Computed values

With PBEsol, we obtain for TiNbAl$_2$ in P4/mmm a volume per atom of 16.0 Å³/atom.

With rVV10, we obtain for Co3RhO8 in R-3m (remark: doubtful) a volume per atom of 10.5 Å³/atom.

With HSE06, we obtain for sodium tribromide in P-1 a volume per atom of 36.0 Å³/atom.

With PET-OMat-S (machine-learned potential), we obtain for Pt$_2$AgGa$_2$ in P-3m1 a volume per atom of 17.8 Å³/atom.

Calculations on Cs6Ag3AuI2 in I4mm with r2SCAN yield a volume per atom of 45.0 Å³/atom.

Calculations on Mg$_2$VO$_3$ in C2/m with CHGNet 0.3.0 (machine-learned potential) (remark: doubtful) yield a volume per atom of 10.0 Å³/atom.

With r2SCAN+D3(BJ)-ATM, we obtain for LiCuGa2SeS3 in Cm a volume per atom of 19.5 Å³/atom.

Calculations on Ga$_5$P$_4$Sb in Imm2 ((100) in-plane biaxial strain of +1%) with LDA yield a volume per atom of 21.4 Å³/atom.

With LDA, we obtain for Ca$_4$Mg$_4$Sn$_3$Ge in I4mm a volume per atom of 25.3 Å³/atom.

With PBEsol, we obtain for L12 FePt$_3$ in Pm-3m (remark: not the ground state) a volume per atom of 14.4 Å³/atom. When it is measured, the volume is 14.42 Å³/atom (diffraction).

Calculations on TiNiSi in P4/nmm with rMS-RPBEl yield a volume per atom of 13.3 Å³/atom. Measurements on TiNiSi (Pnma) find a volume of 13.19 Å³/atom (diffraction).

Calculations on InGaO3 in Cmc21 with r2SCAN+D3(BJ) yield a volume per atom of 12.3 Å³/atom. Measurements on InGaO3 (P63/mmc) find a volume of 11.42 Å³/atom (diffraction).